1. CdSbS₂Br (C2/m, no. 12), -3% [100] uniaxial strain: r2SCAN lowest Γ-point phonon frequency excluding acoustic modes (imaginary reported as negative) 23.93 cm^-1, direction-averaged optical dielectric constant 7.404, long-wavelength index of refraction (isotropic average) 2.721
2. HfSn₃O₈ (I4̄2m, no. 121), under 10 GPa: PBEsol direction-averaged hole mass mh (harmonic mean) 1.715 mₑ
3. CuAlSSe (R3m, no. 160): LDA formation energy from the elements -0.7 eV per atom
4. Y₃Ni₂GeSi (Pbcm, no. 57): PBE magnetic moment per atom 0.0 μB per atom
5. CdPbSe₂ (R3̄m, no. 166): r2SCAN (remark: doubtful: it includes the strain energy of another functional's geometry) formation energy from the elements -0.7 eV per atom
6. Ta2W2S5Se3 (Cm): PBE+D3(BJ) calculated VBM–CBM gap 0.0 eV
7. PbGe (F-43m), on the lattice of SnGe: PBEsol calculated VBM–CBM gap 0.0 eV
8. W₃MoO₁₂ (P4, no. 75): AM05 electron effective mass m* 0.22 mₑ
9. rhombohedral double perovskite Ba₂BiTaO₆, +2% (0001) biaxial strain: PBEsol energy difference ΔE with respect to the unstrained lattice 9.322 meV atom⁻¹, ⟨σ∥⟩ (tension positive) 4.686 GPa
10. ScNiZn (Cmcm, no. 63): PBEsol θD from elastic constants 398.6 K
11. Ge₂As₂Te₅ (P3̄m1, no. 164), -1.2% (0001) biaxial strain: rVV10 (remark: without LO-TO splitting) highest-frequency Γ mode without LO–TO splitting 181 cm^-1
12. Sr2HfZrO6 (Fm-3m): SevenNet-0 (machine-learned potential) (remark: without LO-TO splitting) highest-frequency Γ mode without LO–TO splitting 835 cm^-1
13. MgCrO₄ (magnesium chromate) (Cmcm, no. 63), +2% [001] uniaxial strain: PBEsol (remark: doubtful) electron effective mass m* 2.66 mₑ
14. Ti2Pt2GeSi (P-4m2), +1.5% biaxial strain in the (001) plane, other dimensions held: PBEsol lowest Γ-point phonon frequency excluding acoustic modes (imaginary reported as negative) 109.5 cm^-1
15. LuScTa₂O₈ (P2, no. 3), -0.75% (001) biaxial strain: PBEsol (remark: doubtful) direction-averaged hole mass mh (harmonic mean) 3.123 mₑ
16. NaTi₂VF₁₁ (C2/m, no. 12): r2SCAN magnetic moment per atom 0.2 μB per atom
17. Cd₅HgS₃Se₃ (Cm, no. 8), +1% (001) biaxial strain: PBE direction-averaged hole mass mh (harmonic mean) 0.154 mₑ, energy difference ΔE with respect to the unstrained lattice 1.084 meV atom⁻¹, ⟨σ∥⟩ (tension positive) 0.600 GPa
18. Al3InN4 (Pm-3m): LDA modulus of rigidity (Hill average) 176.9 GPa, polycrystalline Young's modulus (Hill) 428.7 GPa, C11 404.9 GPa, C12 169.0 GPa, C44 232.2 GPa
19. Fe2CoPd (Cmmm): PBEsol (remark: doubtful) b-axis length 7.188 angstrom
20. RuPdGe (P4/nmm, no. 129): MACE-MPA-0 (machine-learned potential) (remark: without LO-TO splitting) highest-frequency Γ mode without LO–TO splitting 212 cm^-1
21. Ge₄P₂BrI (Cm, no. 8): PBEsol average P-site bond length (6 nearest neighbors) 2.664 angstrom
22. GaAl₂ (Cmcm, no. 63): r2SCAN formation energy from the elements 0.1 eV per atom
23. CoSi2 (Cmce): WC DOS near EF (about ±0.4 eV) 0.292 states/eV per atom
24. Fe₃PdPt₃Ni₅ (Pmmm, no. 47): PBEsol volume per atom 12 Å3/atom
25. Fe₄GeSi₃ (R3, no. 146): PBE (remark: doubtful: the gap is so narrow that the bands may be crossed or inverted) calculated lowest direct bandgap 0.156 eV
26. RbAlO₂ (rubidium aluminate) (Pna2₁, no. 33), -2% (001) biaxial strain: PBE volume per atom 16 Å3/atom; vs lab value: unstrained RbAlO2 (Fd-3m): volume = 15.47 Å³/atom (diffraction)
27. CaAl2ZrO6 (P4/mmm), on the lattice of SrAl2ZrO6: PBEsol direction-averaged hole mass mh (harmonic mean) 0.777 mₑ
28. Ge₄NF₄Cl (Cm, no. 8): rVV10 ρ 3.421 g/cm3, mean distance to the closest neighbouring atom 1.997 angstrom, lattice parameter along the a axis 10.16 angstrom, b-axis length 8.058 angstrom, unit cell dimension c 4.935 angstrom, conventional-cell β 91.42 degrees
29. KFeSe2 (C2/c), +0.75% biaxial strain in the (001) plane: LDA calculated lowest direct bandgap 0.546 eV
30. MgCdZn2O4 (Cm), +3% uniaxial strain along [010]: HSE06@PBE calculated lowest direct bandgap 2.482 eV
31. HfZrO4 (Cmmm): PBE direction-averaged hole mass mh (harmonic mean) 2.012 mₑ
32. RuIrO4 (Cmmm): PBEsol volume per atom 10 Å3/atom